First-principles data

6H-SiC in P63mc by AM05 → calculated smallest direct gap 3.020 eV; vs experiment: SiC (3C, F-43m): smallest direct gap = 6.0 eV (298 K)
Hf2Ti3N5 in I4/mmm by LDA → density of states within about 0.2 eV of the Fermi level 0.412 states/eV per atom
NbHfO4 in Cmmm, on the lattice of NbTiO4 by MACE-MPA-0 (machine-learned potential) → lowest optical phonon at the zone centre (negative if imaginary) -101.1 cm⁻¹
ordered Hf0.75Zr0.25O2 in Amm2 by SevenNet-0 (machine-learned potential) → volume 11.4 Å³ per atom
Y2HfZrO7 in Cm by MACE-MPA-0 (machine-learned potential) → formation energy -3.62 eV per atom
wurtzite GaN in P63mc, at 10 GPa by PBE0@PBE → calculated smallest direct gap 4.007 eV; vs experiment: GaN (P63mc) at ambient pressure: band gap = 3.34 eV
ordered Hg0.5Zn0.5S0.25Te0.75 in Pm by HSE06 (remark: doubtful: the step to a band edge, which was taken from another method's bands, may not hold here) → calculated band gap 0.00 eV
GaAlPSb in Pmm2 by PBEsol → volume 24.3 Å³ per atom
TiTaS2Te2, 2D sheet, -2% biaxial strain in its plane by PBEsol → mean distance to the nearest neighbour 2.525 Å, height between the outermost atoms 3.857 Å, shortest distance from Ta to its first shell of neighbours 2.438 Å, longest distance from Ta to its first shell of neighbours 2.438 Å
MnHg2Sn2 in Fmmm by PBE → magnetic moment 0.18 μB per atom
Sr2GeMnO6 in P-3m1 by CHGNet 0.3.0 (machine-learned potential) (remark: not the ground state) → volume 13.1 Å³ per atom
ordered SnS1.5Se0.5 in Imm2, -1.2% uniaxial strain along [100] by r2SCAN → lattice constant a 7.335 Å, lattice constant b 7.527 Å, lattice constant c 10.60 Å, density 4.683 g/cm³, mean distance to the nearest neighbour 2.597 Å, shortest distance from Sn to its first shell of neighbours 2.571 Å
ordered Hg0.5Mg0.5Se0.5Te0.5 in R3m, +2.25% shear strain between [11-20] and [0001] by PBEsol → energy relative to the unstrained cell 0.535 meV/atom, shear stress 0.252 GPa
Mg3ZnO4 in P4/mmm by PET-MAD-S 1.6+D3(BJ) (machine-learned potential) → energy relative to the R-3m structure -2.62 meV/atom
ordered W0.5Mo0.5Al5 in P312, +4.5% shear strain between [11-20] and [1-100] by PET-OMat-S (machine-learned potential) → energy relative to the unstrained cell 8.815 meV/atom, shear stress 4.147 GPa
ordered Mg0.25Cd0.5Hg0.25Te in Cm, +2.4% uniaxial strain along [001] by WC → volume 34.6 Å³ per atom
ordered CaZr0.5Ti0.5O3 in P4/mmm by PBEsol → volume 12.6 Å³ per atom
LaPb2TaO6 in R-3 by HSE06@PBE → calculated band gap 4.05 eV
Sn2HfGeSi2N8 in Pm by PBEsol → electron effective mass 0.32 electron masses
ScN in P6_3/mmc, +1.5% biaxial strain in the (0001) plane by LDA → energy relative to the unstrained cell 6.617 meV/atom, mean in-plane stress, positive in tension 5.321 GPa
ordered CuIn0.5Ga0.5O2 in P-3m1, +1.5% shear strain between [11-20] and [1-100] by PET-OMat-S+D3(BJ) (machine-learned potential) → energy relative to the unstrained cell 0.409 meV/atom, shear stress 0.708 GPa
Li2TaAsO6 in R3 by PBE (remark: doubtful) → electron effective mass 0.91 electron masses
MoReS2Te2 in Imm2, +2% biaxial strain in the (001) plane, other dimensions held by PBE (remark: doubtful) → density of states within about 0.4 eV of the Fermi level 0.405 states/eV per atom
SiGe in Imm2 by vdW-DF2 → hole mass (harmonic mean over directions) 0.144 m_e
ZnTe in F-43m by PBE+D3 → volume 28.9 Å³ per atom; vs experiment: volume = 28.22 Å³/atom (diffraction)
ordered TlGaS0.25Se1.75 in Pm, +1% biaxial strain in the (001) plane by vdW-DF-C09 → energy relative to the unstrained cell 1.280 meV/atom, mean in-plane stress, positive in tension 0.720 GPa
Sn2GeSi3N8 in Pm by PBEsol → electron effective mass 0.32 electron masses
CaScGa8 in C2/m, +1.5% shear strain between [001] and [010] by PBEsol → energy relative to the unstrained cell 0.286 meV/atom, shear stress 0.322 GPa
cubic Laves phase YIr2, -1% biaxial strain in the (001) plane by PBE → density of states within about 0.2 eV of the Fermi level 0.596 states/eV per atom
CsCl-type TiNi by PBE → volume 13.6 Å³ per atom; vs experiment: TiNi (P21/m): volume = 13.69 Å³/atom (diffraction)
GeSi2N4 in Imma, -2.4% biaxial strain in the (001) plane, other dimensions held by PBE → mean distance to the nearest neighbour 1.808 Å, shortest distance from N to its first shell of neighbours 1.758 Å, longest distance from N to its first shell of neighbours 1.984 Å
ZrNbC2 in R-3m, on the lattice of TiNbC2 by PBEsol → mean distance to the nearest neighbour 2.172 Å, mean distance from the Zr site to its 6 nearest neighbours 2.219 Å